Simulation summary

Compound; Symmetry; System; Method; Remark; Result; observed
AlGa2In2Sb5; R3m; -; DFT-PBE; -; cell volume per atom 32.6 Å³/atom; -
CdMn4O8; C2/m; -; MACE-MPA-0 (machine-learned potential); without LO-TO splitting; maximum zone-center phonon frequency (no LO-TO splitting) 528 cm-1; -
Al2PSb; R3m; -; MACE-MPA-0 (machine-learned potential); -; cell volume per atom 24.7 Å³/atom; -
Fe3Se4; C2/m; spins ferromagnetic; DFT-PBE; -; net magnetization 0.44 μB per atom; Fe3Se4 (ordered NiAs type, C2/m): saturation moment per atom = 0.0986 μB
InY2; P63/mmc; -; PBE+rVV10L; -; cell volume per atom 28.1 Å³/atom; volume = 28.26 Å³/atom (diffraction)
ZrHfS2Se2; -; atomically thin sheet; optB88-vdW; doubtful; electron affinity 5.35 eV; -
CoMnTe2; Pmma; -; WC; -; net magnetization 0.60 μB per atom; -
RuSi2; Fm-3m; -; DFT-PBE; -; cell volume per atom 15.3 Å³/atom; -
AlGaN2; P3m1; -2% uniaxial strain along [1-100]; PET-MAD-S 1.6 (machine-learned potential); -; cell volume per atom 10.8 Å³/atom; -
Y2Se3; Pnma; +2% biaxial strain in the (001) plane; rev-vdW-DF2; -; "largest Y–ligand distance in the first coordination shell 3.025 Å; out-of-plane strain ε_⊥ for the (001) orientation -1.987 %"; -
GaSe; -; atomically thin sheet; MACE-MPA-0 (machine-learned potential); without LO-TO splitting; maximum zone-center phonon frequency (no LO-TO splitting) 281 cm-1; -
InBP2; P-3m1; on the lattice of ScBP2; DFT (LDA); -; computed band gap E_g 0.00 eV; -
beta-Si3N4; -; -; DFT-PBEsol; -; cell volume per atom 10.5 Å³/atom; volume = 10.39 Å³/atom (200 K, diffraction)
Mo4W; Fmmm; +2% biaxial strain in the (001) plane, other dimensions held; EAM (force field); -; "strain energy 23.39 meV atom⁻¹; direction-averaged in-plane stress σ_ip (positive for tension) 11.35 GPa"; -
HgCd3Se2Te2; Pmm2; -2% biaxial strain in the (001) plane; DFT-PBE; -; cell volume per atom 32.8 Å³/atom; -
FeSbI; Pmn21; -; DFT-PBEsol; without LO-TO splitting; maximum zone-center phonon frequency (no LO-TO splitting) 264 cm-1; -
In8As5Sb3; Pm; -1.5% biaxial strain in the (100) plane; PET-OMat-S (machine-learned potential); -; cell volume per atom 31.6 Å³/atom; -
NbTa3C4; Cmmm; -3% uniaxial strain along [001]; DFT-PBE; -; "a 6.415 Å; b 8.987 Å; cell parameter along the c axis 3.070 Å; ρ_calc 12.83 g/cm^3; mean nearest-neighbor separation 2.217 Å; shortest Nb nearest-neighbour distance 2.230 Å"; -
Li2MgSb; P4/mmm; -; DFT-PBE; -; cell volume per atom 19.7 Å³/atom; -
Cd2SSe; P-4m2; -; DFT (LDA); -; lowest optical phonon frequency at Γ (imaginary shown as negative) 45.84 cm-1; -
SnHgSTe; R3m; -; DFT-PBE; doubtful: it includes the strain energy of another functional's geometry; formation energy -0.11 eV per atom; -
BePbAs2; R3m; -; PW91; -; computed band gap E_g 0.00 eV; -
Ga2SeTe2; -; atomically thin sheet; DFT (LDA); doubtful; vacuum work function 5.43 eV; -
In3PBi2; P3m1; -; DFT-PBE; -; computed band gap E_g 0.00 eV; -
ScAgPBr; R3m; -; DFT-PBE; -; "lowest optical phonon frequency at Γ (imaginary shown as negative) 68.88 cm-1; direction-averaged optical dielectric constant 8.702; n_avg (long-wavelength limit, mean over directions) 2.950"; -
Ga2PAs; R3m; on the lattice of In2PAs; GFN1-xTB (tight binding); -; "G_VRH 25.26 GPa; E_VRH 58.09 GPa; elastic constant C11 62.47 GPa; elastic constant C12 11.80 GPa; elastic constant C13 8.53 GPa; elastic constant C33 66.06 GPa"; -
GaIn6Te6Se; R3m; -; DFT-PBEsol; -; density of states within about 0.4 eV of the Fermi energy 0.402 states/eV per atom; -
Sn2LiC4; Amm2; -; rev-vdW-DF2; -; formation energy 0.69 eV per atom; -
AlGa2PAs2; Imm2; +1% biaxial strain in the (001) plane; DFT-PBEsol; -; computed band gap E_g 0.94 eV; -
Ge2S3Se; Imm2; -; MACE-MPA-0 (machine-learned potential); -; "G_VRH 28.51 GPa; E_VRH 73.38 GPa; Poisson's ratio ν_H in the Hill approximation 0.287; polycrystalline longitudinal sound velocity 4.717 km s⁻¹; speed of sound (shear waves, polycrystal) 2.579 km s⁻¹; Debye characteristic temperature from elastic data 311.9 K"; -
CdO; P42/mnm; -; optB88-vdW; -; cell volume per atom 17.5 Å³/atom; CdO (Fm-3m): volume = 12.95 Å³/atom (diffraction)
cubic MoF6; -; -; rev-vdW-DF2; doubtful; electron effective mass m* 8.30 m0; -